First-principles data

formula	space group	system	theory	remark	top zone-centre optical mode [cm^-1]	experiment
NaCu4P3	R-3m	-	r2SCAN meta-GGA	without LO-TO splitting	336	-
MgZrIrNi	F-43m	-	r2SCAN meta-GGA	without LO-TO splitting	301	-
Ag2TeS3	Cc	-	DFT (PBEsol)	without LO-TO splitting	344	-
BaMgYWO6	Cm	-	MACE-MPA-0 (machine-learned potential)	without LO-TO splitting	726	-
RbAgZnO2	I4mm	-	SevenNet-l3i5 (machine-learned potential)	without LO-TO splitting	770	-
TiTaWAg	P4mm	-	DFT (PBEsol)	without LO-TO splitting	260	-
CaZnRuSi2	I-4m2	-	r2SCAN meta-GGA	without LO-TO splitting	388	-
Sn4STe3	R-3m	uniaxially strained by +2% along [11-20]	DFT-LDA	doubtful: differences from other cells or methods may come from unequal k-meshes, smearings or other settings; without LO-TO splitting	185	-
TaNb2	Cmcm	-	HSE06 hybrid DFT	without LO-TO splitting	199	-
4H-SiC	-	P = 5 GPa	r2SCAN meta-GGA	without LO-TO splitting	949	SiC (3-layer polytype, F-43m) at ambient pressure: highest zone-centre phonon = 795 cm⁻¹ (Raman)
LaNiSb	F-43m	-	DFT (PBEsol)	without LO-TO splitting	165	-
In6P4SbAs	Cm	-3% biaxial strain in the (010) plane	DFT (PBEsol)	without LO-TO splitting	335	-
CuTlGeS4	I-4	same cell size and shape as CuInGeS4	r2SCAN meta-GGA	without LO-TO splitting	384	-
GaBiSbInO6	R3	P = 2 GPa	r2SCAN meta-GGA	without LO-TO splitting	693	-
TaW3	P2/m	-	EAM (force field)	without LO-TO splitting	219	-
NaLiAu2F8	C2/m	-	SevenNet-0 (machine-learned potential)	without LO-TO splitting	557	-